First-principles data

When monoclinic Y₈Ni₃SnF₃₂ (#12) is calculated with r2SCAN+U, the V/N is 14.1 A^3/atom. We ran DFT (r2SCAN) on tetragonal Cu₂BeSiTe₄ (#82) and found that its V/N is 25.0 A^3/atom. When scheelite-type PbMoO₄ is calculated with DFT (r2SCAN), the V/N is 15.0 A^3/atom. When it is measured, the volume is 14.88 Å³/atom (diffraction). We ran r2SCAN+rVV10 on zinc-blende ZnS (F-43m) and found that its V/N is 19.4 A^3/atom. In experiments on it, the volume is 20.51 Å³/atom (diffraction). We ran DFT (r2SCAN) on orthorhombic Y₃TaN₄ (#65) and found that its V/N is 13.2 A^3/atom. When beta-V₄As₃ is calculated with DFT (r2SCAN), the V/N is 15.6 A^3/atom. In the lab, it shows a volume of 15.09 Å³/atom (diffraction). When SrSbF5 (Pbcm) is calculated with DFT (r2SCAN), the V/N is 15.5 A^3/atom. In the lab, SrSbF5 (Pbcm) shows a volume of 15.55 Å³/atom (diffraction). We ran r2SCAN+rVV10 on monoclinic Sr₂FeSbO₆ (#12) and found that its V/N is 12.4 A^3/atom. When hexagonal ErCu₄Be (#187) is calculated with DFT (r2SCAN), the V/N is 13.8 A^3/atom. When trigonal HfTeS (#164) is calculated with r2SCAN+rVV10, the V/N is 26.6 A^3/atom. We ran r2SCAN+U on tetragonal Gd₂Ni₂O₅ (#123) and found that its V/N is 11.5 A^3/atom. We ran DFT (r2SCAN) on hexagonal Fe₃GaSn₂ (#191) and found that its V/N is 17.1 A^3/atom. We ran r2SCAN+rVV10 on wurtzite-derived Mg2SbN3 (Cmc21) and found that its V/N is 13.4 A^3/atom. We ran r2SCAN+rVV10 on TaMoN (P4/nmm) and found that its V/N is 12.2 A^3/atom. When it is measured, the volume is 12.34 Å³/atom (diffraction). When orthorhombic Ru₄Si₃ (#62) is calculated with DFT (r2SCAN), the V/N is 12.7 A^3/atom. When tetragonal La₆Fe₉Al₄As (#140) is calculated with DFT (r2SCAN), the V/N is 20.3 A^3/atom.